MgCdZn2O4 (P3m1, No. 156)
functional: DFT-r2SCAN
theoretical max. energy gap near EF: 0.646 eV
theoretical HOMO-LUMO energy gap ΔEHL: 0.646 eV

orthorhombic lanthanum orthotantalate
functional: DFT-PBE
theoretical max. energy gap near EF: 3.450 eV
theoretical HOMO-LUMO energy gap ΔEHL: 3.450 eV

BiSbSeTe2, tin atom occupying a bismuth lattice site in a sheet, 1/4 substitution
functional: PBE+D3
theoretical max. energy gap near EF: 0.391 eV
theoretical HOMO-LUMO energy gap ΔEHL: 0.000 eV

6H-carborundum
functional: PBE0
theoretical max. energy gap near EF: 3.699 eV
theoretical HOMO-LUMO energy gap ΔEHL: 3.699 eV
lab value: band gap = 3.0 eV (6H, 300 K)

InAlN2 (P3m1, No. 156), carbon atom occupying a nitrogen lattice site (next to 4 Al), C doping level: 6.25%
functional: PBEsol0
remark: doubtful
theoretical max. energy gap near EF: 1.582 eV
total magnetic moment per cell: 1 μB
lab value: Al0.5In0.5N (alloy, wurtzite, P63mc): optical gap = 2.56 eV (film, sputtered on sapphire, degenerate n-type 10^20-10^21 cm-3, Burstein-Moss shifted)

Mg4S3Te (P3m1)
functional: PBEsol+D3(BJ)
theoretical max. energy gap near EF: 1.316 eV
theoretical HOMO-LUMO energy gap ΔEHL: 1.316 eV

Mo2S3Se (Pmn21), neutral S-on-Se antisite, 24-atom cell
functional: DFT (LDA)
theoretical max. energy gap near EF: 0.744 eV
theoretical HOMO-LUMO energy gap ΔEHL: 0.744 eV
lab value: Mo2S3Se (alloy, P63/mmc): optical gap = 1.79 eV (1 layer, photoluminescence)

Hg2ZnTeS2 (Cm)
functional: HSE06+D3(BJ)
theoretical max. energy gap near EF: 0.788 eV
theoretical HOMO-LUMO energy gap ΔEHL: 0.788 eV

Hg2ZnS3 (P3m1, No. 156)
functional: HSEsol
theoretical max. energy gap near EF: 0.831 eV
theoretical HOMO-LUMO energy gap ΔEHL: 0.831 eV

AlN (Fm-3m), C substituting for N, 3.7% C
functional: PBE0+D3(BJ)-ATM
theoretical max. energy gap near EF: 5.413 eV
theoretical HOMO-LUMO energy gap ΔEHL: 0.000 eV
lab value: undoped AlN (hexagonal, P63mc): band gap = 6.0 eV

beta-pearl ash (C2/c, No. 15), neutral oxygen vacancy (site 2 of 2), 36-site supercell
functional: HSE06@PBE
theoretical max. energy gap near EF: 4.098 eV
theoretical HOMO-LUMO energy gap ΔEHL: 4.098 eV

magnesium germanium nitride (P3m1, No. 156), bismuth atom occupying a germanium lattice site, at a (0001) biaxial strain of -0.5% (ordered structure's axes), site fraction 1/9
functional: DFT-HSE06
remark: doubtful
theoretical max. energy gap near EF: 0.407 eV
total magnetic moment per cell: 0.997 μB
maximum atom-resolved spin moment: 0.182 μB
lab value: MgGeN2 (Pna21): band gap = 4.28 eV (film, optical transmittance)

InGaO3 (R-3, No. 148), neutral oxygen interstitial, 40-site supercell
functional: DFT-PBEsol
theoretical max. energy gap near EF: 1.290 eV
theoretical HOMO-LUMO energy gap ΔEHL: 1.290 eV
lab value: undoped InGaO3 (β-Ga2O3 type, C2/m): band gap = 3.3 eV (approximate)

CABB double perovskite, potassium atom occupying a silver lattice site, 1/4 substitution
functional: HSE06@PBE
remark: doubtful
theoretical max. energy gap near EF: 2.139 eV
lab value: undoped Cs2AgBiBr6 (elpasolite (double perovskite), Fm-3m): band gap = 2.19 eV (powder, indirect)

In3GaS6 (R3, No. 146), neutral xenon interstitial defect, 30-site supercell
functional: DFT-PBEsol
remark: doubtful: the cells may differ in a second way, such as a distortion that only some of them made, so their differences needn't come from the stated change
theoretical max. energy gap near EF: 0.407 eV
theoretical HOMO-LUMO energy gap ΔEHL: 0.407 eV

HfPtS2Se2 (Pm, No. 6)
functional: HSE06@PBE
theoretical max. energy gap near EF: 1.201 eV
theoretical HOMO-LUMO energy gap ΔEHL: 1.201 eV

gallium(III) nitride (R-3m, No. 166)
functional: DFT-PBE
theoretical max. energy gap near EF: 0.828 eV
theoretical HOMO-LUMO energy gap ΔEHL: 0.828 eV
lab value: GaN (P63mc): band gap = 3.39 eV (300 K)

GeBi4Te7 (P-3m1, No. 164)
functional: DFT (LDA)
theoretical max. energy gap near EF: 0.478 eV
theoretical HOMO-LUMO energy gap ΔEHL: 0.478 eV
lab value: band gap = 0.17 eV (layered, alternating Bi2Te3 quintuple and GeBi2Te4 septuple layers, PbBi4Te7 type, single crystal, 23 K, ARPES)

Mg6SeSTe4 (C2/m, No. 12), neutral sulfur interstitial, 36-site supercell
functional: PBE0
theoretical max. energy gap near EF: 2.137 eV
theoretical HOMO-LUMO energy gap ΔEHL: 2.137 eV

fergusonite yttrium orthoniobate, nitrogen atom occupying an oxygen lattice site (4-fold site), N doping level: 6.25%
functional: DFT-PBE
theoretical max. energy gap near EF: 2.509 eV
theoretical HOMO-LUMO energy gap ΔEHL: 0.586 eV
lab value: undoped YNbO4 (C2/c): optical gap = 4.1 eV (absorbance spectrum)

HfTi2Si3C6 (P31m), neutral Hf-on-Ti antisite, 36-atom cell
functional: DFT-r2SCAN
theoretical max. energy gap near EF: 1.339 eV
theoretical HOMO-LUMO energy gap ΔEHL: 1.339 eV

In2GaAlO6 (P-6m2, No. 187), neutral indium vacancy, 30-site supercell
functional: DFT-HSE06
theoretical max. energy gap near EF: 2.522 eV
theoretical HOMO-LUMO energy gap ΔEHL: 0.202 eV
total magnetic moment per cell: 3 μB
maximum atom-resolved spin moment: 0.355 μB

hexaboron monoxide (R-3m, No. 166), nitrogen atom occupying an oxygen lattice site, N doping level: 12.5%
functional: mBJ
theoretical max. energy gap near EF: 1.178 eV
theoretical HOMO-LUMO energy gap ΔEHL: 0.625 eV

Mg2ZnO3 (P-3m1), under +1.2% of biaxial strain in the (0001) plane ({111} on the underlying cubic axes)
functional: LAK
theoretical max. energy gap near EF: 4.292 eV
theoretical HOMO-LUMO energy gap ΔEHL: 4.292 eV